DFT results

triclinic BaCoPtO4 in #1 by r2SCAN+U -> largest atomic moment 2.37 μB, magnetisation 0.00 T, lead of parallel spins over the best other order -48 meV per magnetic atom
orthorhombic La2Fe3Sn5 in #47 by DFT (r2SCAN) (remark: the magnetic order is undecided) -> largest atomic moment 2.83 μB, magnetisation 0.37 T, size of the spin polarisation at Fermi level 15 %, lead of parallel spins over the best other order 0.0 meV per magnetic atom
rhombohedral AlMo3O6 in #148 by DFT (r2SCAN) -> largest atomic moment 0.66 μB
CrMoN2 in P-3m1 by DFT (r2SCAN) -> largest atomic moment 2.08 μB, magnetisation 0.00 T, size of the spin polarisation at Fermi level 0.00 %, lead of parallel spins over the best other order -262.2 meV per magnetic atom
Mn3InC in Pm-3m by DFT (r2SCAN) (remark: the magnetic order is undecided) -> largest atomic moment 3.19 μB, magnetisation 0.00 T, size of the spin polarisation at Fermi level 0.00 %, lead of parallel spins over the best other order -1 meV per magnetic atom
Gd2NiMnO6 double perovskite by r2SCAN+U (remark: the magnetic order is undecided) -> largest atomic moment 6.86 μB, magnetisation 0.52 T, lead of parallel spins over the best other order -1 meV per magnetic atom [lab value: saturation moment per atom = 1.89 μB (monoclinic double perovskite P21/n, ceramic, 2 K, SQUID-VSM isothermal magnetisation)]
monoclinic MgNi3Fe5Cr3O16 in #8 by DFT (r2SCAN) -> largest atomic moment 3.76 μB, magnetisation 0.00 T, lead of parallel spins over the best other order -226 meV per magnetic atom
MnFe2GaN4 in I-42m by DFT (r2SCAN) -> largest atomic moment 3.16 μB, magnetisation 0.00 T, size of the spin polarisation at Fermi level 0.00 %, lead of parallel spins over the best other order -469 meV per magnetic atom
orthorhombic MnCoSn in #63 by DFT (r2SCAN) -> largest atomic moment 3.67 μB, magnetisation 0.00 T, size of the spin polarisation at Fermi level 0.00 %, lead of parallel spins over the best other order -8 meV per magnetic atom [lab value: MnCoSn (Ni2In type, P63/mmc): saturation moment per atom = 0.7 μB]
monoclinic TaVGe2 in #4 by DFT (r2SCAN) -> largest atomic moment 1.09 μB, magnetisation 0.00 T, size of the spin polarisation at Fermi level 0.00 %
K2Tc(BO3)2 in R-3m by DFT (r2SCAN) -> largest atomic moment 1.71 μB, magnetisation 0.00 T, lead of parallel spins over the best other order -41.5 meV per magnetic atom
orthorhombic SrNi5 in #63 by DFT (r2SCAN) -> largest atomic moment 0.73 μB, magnetisation 0.36 T, size of the spin polarisation at Fermi level 59 %, lead of parallel spins over the best other order 29 meV per magnetic atom
rhombohedral YCu3InTc3O12 in #148 by r2SCAN+U -> largest atomic moment 1.60 μB, magnetisation 0.32 T, lead of parallel spins over the best other order -153 meV per magnetic atom
trigonal Ca2TiF6 in #164 by DFT (r2SCAN) (remark: the magnetic order is undecided) -> largest atomic moment 1.46 μB, magnetisation 0.20 T, lead of parallel spins over the best other order 0.0 meV per magnetic atom
CuIn2GeO6 in P21/m by DFT (r2SCAN) (remark: the magnetic order is undecided) -> largest atomic moment 0.66 μB, magnetisation 0.03 T, lead of parallel spins over the best other order -8 meV per magnetic atom
Li11Ni13O32 in R32 by DFT (r2SCAN) -> largest atomic moment 0.07 μB, magnetisation 0.02 T, size of the spin polarisation at Fermi level 87 %, lead of parallel spins over the best other order 6 meV per magnetic atom
triclinic Ca2Ge2O6(O2) in #2 by DFT (r2SCAN) -> largest atomic moment 0.61 μB, magnetisation 0.00 T, lead of parallel spins over the best other order -5 meV per magnetic atom
trigonal BiCoGaO6 in #150 by r2SCAN+U+rVV10 -> largest atomic moment 0.95 μB, magnetisation 0.00 T, lead of parallel spins over the best other order -5 meV per magnetic atom
FeInHf2O6 in P-1 by r2SCAN+U -> largest atomic moment 3.46 μB, magnetisation 0.00 T, lead of parallel spins over the best other order -1 meV per magnetic atom
rhombohedral Ba3Ir2O9 in #167 by DFT (r2SCAN) -> largest atomic moment 0.96 μB, magnetisation 0.00 T, lead of parallel spins over the best other order -78 meV per magnetic atom
monoclinic MnGeO2(BO3) in #14 by r2SCAN+U -> largest atomic moment 3.34 μB, magnetisation 0.63 T, lead of parallel spins over the best other order 2 meV per magnetic atom
rhombohedral Zr6MnRu3Al2O2 in #166 by DFT (PBEsol) (remark: the magnetic order is undecided) -> largest atomic moment 1.51 μB, magnetisation 0.06 T, size of the spin polarisation at Fermi level 19 %, lead of parallel spins over the best other order 0.0 meV per magnetic atom
monoclinic Fe6SiB in #11 by DFT (r2SCAN) -> largest atomic moment 2.76 μB, magnetisation 1.90 T, size of the spin polarisation at Fermi level 33 %, lead of parallel spins over the best other order 57 meV per magnetic atom
tetragonal Co2GeS4 in #82 by DFT (r2SCAN) -> largest atomic moment 2.21 μB, magnetisation 0.00 T, lead of parallel spins over the best other order -122 meV per magnetic atom
orthorhombic NbTeF2 in #63 by r2SCAN+rVV10 -> largest atomic moment 0.50 μB, magnetisation 0.00 T, lead of parallel spins over the best other order -14 meV per magnetic atom
tetragonal SrLuCuFeO5 in #99 by r2SCAN+U -> largest atomic moment 3.72 μB, magnetisation 0.00 T, lead of parallel spins over the best other order -127 meV per magnetic atom
trigonal CaMgMnN2 in #164 by DFT (r2SCAN) -> largest atomic moment 3.46 μB, magnetisation 0.00 T
hexagonal Zr2Fe3Si in #194 by DFT (PBEsol) (remark: the magnetic order is undecided) -> largest atomic moment 1.52 μB, magnetisation 0.54 T, size of the spin polarisation at Fermi level 10 %, lead of parallel spins over the best other order 4 meV per magnetic atom
hexagonal HoCCl6 in #176 by r2SCAN+rVV10 (remark: 4f moments left out) -> largest atomic moment 0.43 μB, magnetisation 0.00 T, lead of parallel spins over the best other order -1 meV per magnetic atom
tetragonal Cr2MnGe in #111 by DFT (r2SCAN) (remark: the magnetic order is undecided) -> largest atomic moment 3.92 μB, magnetisation 0.05 T, size of the spin polarisation at Fermi level 7 %
triclinic IrWSe5 in #1 by r2SCAN+rVV10 (remark: the magnetic order is undecided) -> largest atomic moment 0.09 μB, magnetisation 0.01 T, size of the spin polarisation at Fermi level 69 %
monoclinic CuNiCoFeO4 in #11 by r2SCAN+U -> largest atomic moment 3.87 μB, magnetisation 0.00 T, lead of parallel spins over the best other order -67 meV per magnetic atom